We ran GGA-PBEsol on SnZnTi2 (space group P4/mmm, No. 123) and found that its DOS near EF (about ±0.2 eV) is 0.989 states/eV per atom, its ⟨vF⟩ is 2.666 10⁵ m/s, its GH is 43.11 GPa, its E_VRH is 114.8 GPa, its C11 is 182.4 GPa and its C12 is 82.01 GPa.

When Mg4HgSe2Te3 (space group R3m, No. 160) is calculated with GGA-PBEsol, the formation energy per atom is -0.80 eV per atom.

When Cu5Cr (space group Cmmm, No. 65) (keeping the CrRh5 lattice) is calculated with r²SCAN, the lowest Γ-point phonon frequency excluding acoustic modes (imaginary reported as negative) is 111.9 1/cm.

When RuCoF6 (space group R-3, No. 148) (under 3 GPa) is calculated with SCAN+rVV10, the DOS near EF (about ±0.2 eV) is 0.808 states/eV per atom, the spin polarization ratio near the Fermi energy is -100 % and the highest spin moment of any atom is 2.823 Bohr magnetons.

We ran r²SCAN on AgAlSe2 (silver aluminium selenide) (space group P-4m2, No. 115) and found that its lattice parameter a is 3.940 angstrom, its c-axis length is 6.336 angstrom, its D_calc is 4.944 g/cm^3, its mean nearest-neighbour distance is 2.473 angstrom and its average distance d_avg from Al to the 4 nearest atoms is 2.414 angstrom. Experiment gives AgAlSe2 (chalcopyrite, I-42d) a density of 5.07 g/cm³ (X-ray).

We ran PET-OMAD-S (machine-learned potential) on PbHfGe2O8 (space group Cmmm, No. 65) and found that its V/N is 11.3 A^3/atom.

We ran r²SCAN on Ba2BiSbO6 (space group C2/m) (+1% uniaxial strain along [100]) and found that its V/N is 15.8 A^3/atom. When unstrained Ba2BiSbO6 (C2/m) is measured, the volume is 15.54 Å³/atom (diffraction).

When ULi3O4 (space group I4/mmm, No. 139) (under uniaxial strain of +2% in the [100] direction) is calculated with HISS, the V/N is 10.4 A^3/atom.

When Cd4SSeTe2 (space group P-42m, No. 111) is calculated with evGW@r²SCAN, the computed bandgap is 1.42 eV.

When Al2Ti (space group Cmcm, No. 63) (keeping the MoAl2 lattice) is calculated with LDA (VWN), the DOS near EF (about ±0.2 eV) is 0.655 states/eV per atom.

When Ga2Al2SbAs3 (space group Pmm2, No. 25) ((001) plane strained biaxially by +1.5%, remaining dimensions unchanged) is calculated with GGA-PBEsol, the lowest Γ-point phonon frequency excluding acoustic modes (imaginary reported as negative) is 55.29 1/cm.

When NiSe6IBr (space group P1, No. 1) is calculated with r²SCAN+rVV10, the D_calc is 5.067 g/cm^3, the mean nearest-neighbour distance is 2.336 angstrom, the lattice parameter a is 4.373 angstrom, the lattice constant b is 7.613 angstrom, the c-axis length is 8.147 angstrom and the average distance between each Br atom and its closest neighbour is 2.332 angstrom.